Computed values

Within HSE06, ordered Mg0.6Hg0.4Se in I-4m2 (biaxial ε_∥ = -0.75%, (001) plane) is found to have a calculated band gap of 1.43 eV.

Al6Ag2NiMo in Amm2 (at a pressure of 9 GPa) was studied in HISS, where its calculated band gap equals 0.00 eV.

Within PBEsol, ordered PbGe0.75Sn0.25 in Cmm2 ((100) plane strained biaxially by +3%, remaining dimensions unchanged) is found to have a calculated band gap of 0.00 eV.

Within HSE06, CrAl2S4 in P-1 (remark: doubtful) is found to have a calculated band gap of 1.77 eV.

Within optB88-vdW, NbCoSi in Imma is found to have a calculated band gap of 0.00 eV.

Within HSE06, TaReTe4 in Amm2 is found to have a calculated band gap of 0.00 eV.

HgV8 in I4/mmm was studied in PBEsol+DMFT, where its calculated band gap equals 0.00 eV.

CrN (chromium nitride) in I4/mmm ((110) plane strained biaxially by +2%, remaining dimensions unchanged) was studied in PBEsol, where its calculated band gap equals 0.00 eV.

Within M06-SX, GeTe5 in Cmcm is found to have a calculated band gap of 0.00 eV.

FeIrCuZn in F-43m was studied in LDA, where its calculated band gap equals 0.00 eV.

Within GAM, Al2RuBi3O9 in P-3m1 is found to have a calculated band gap of 0.00 eV.

Within mBEEF, SnMn4Sb3 in P-6m2 (++− spin pattern) is found to have a calculated band gap of 0.00 eV.

Within PBEsol+D3(BJ), SnHgZn2S4 in I-42m is found to have a calculated band gap of 1.15 eV.

MoZrTi2Se8 in P2/m was studied in mBEEF, where its calculated band gap equals 0.00 eV.

Within HSE06, ordered CdS0.75Se0.25 in P3m1 is found to have a calculated band gap of 1.52 eV.

Within r²SCAN, AuAgS4 in P2/c (+1% biaxial strain in the (001) plane) is found to have a calculated band gap of 0.51 eV.

LiAlSe2 (lithium aluminum selenide) in Aem2 was studied in WC, where its calculated band gap equals 1.72 eV. Experimentally, LiAlSe2 (Pna21) has a band gap of 3.6 eV (powder, optical band gap).

Within GW (G0W0 from PBE), hexagonal boron nitride (-1.2% [1-100] uniaxial strain) is found to have a calculated band gap of 5.14 eV. In the lab, unstrained BN (hexagonal, P63/mmc) shows a band gap of 6.4 eV (approximate).

Pb4Ni in P3121 was studied in r²SCAN, where its calculated band gap equals 0.00 eV.

Within WC, ScKC2O6 in R-3 (at the lattice parameters of KTlC2O6) is found to have a calculated band gap of 3.74 eV.

ordered LaTa0.5Nb0.5O4 in C2 (biaxial ε_∥ = -1.6%, (100) plane) was studied in HSE06, where its calculated band gap equals 5.37 eV.

CBr4N2S3 in Pna21 (at a pressure of 1 GPa) was studied in LDA, where its calculated band gap equals 1.22 eV.

Within GW (G0W0 from HSE06), Al2YLaO6 in P4/mmm is found to have a calculated band gap of 5.21 eV.

FeCoSe3 in Cmc21 was studied in HSE06, where its calculated band gap equals 0.00 eV.

ordered WS0.5Se0.5Te in P3m1 was studied in evGW@r2SCAN, where its calculated band gap equals 0.94 eV.

V6MnCo in Cmmm (-0.75% biaxial strain in the (010) plane) was studied in HSE06, where its calculated band gap equals 0.00 eV.

In4CoPd in P4/mmm was studied in HSE06, where its calculated band gap equals 0.00 eV.

WCr6Si in Pm-3 was studied in HSE06, where its calculated band gap equals 0.00 eV.

Within optB88-vdW, AlGa2N3 in P-3m1 is found to have a calculated band gap of 1.60 eV. In the lab, AlGa2N3 (alloy, P63mc) shows a band gap of 4.09 eV (film, photoluminescence peak).

Within LDA+U, Ba2Ag2ZnO2Te2 in I4/mmm (on the lattice of Ba2Ag2ZnO2Se2) is found to have a calculated band gap of 0.41 eV.

Within HSE06, SnPb7Se8 in Fm-3m (biaxial ε_∥ = +0.5%, (001) plane) is found to have a calculated band gap of 0.39 eV.

MgAs4O8 in P-1 was studied in r²SCAN, where its calculated band gap equals 1.65 eV.